{"compound": "Cu2Sb", "space_group": "P4/nmm", "method": "PET-OMATPES (a learned potential that was trained on r2SCAN), at its own relaxed structure and not DFT's", "mean atomic volume [Å3/atom]": 16.1, "measured": "volume 16.28 Å³/atom (diffraction)"}
{"compound": "C14 TiMn2", "method": "B3LYP", "local spin moment on Ti [Bohr magnetons]": 0.76, "local spin moment on Mn [Bohr magnetons]": 3.67}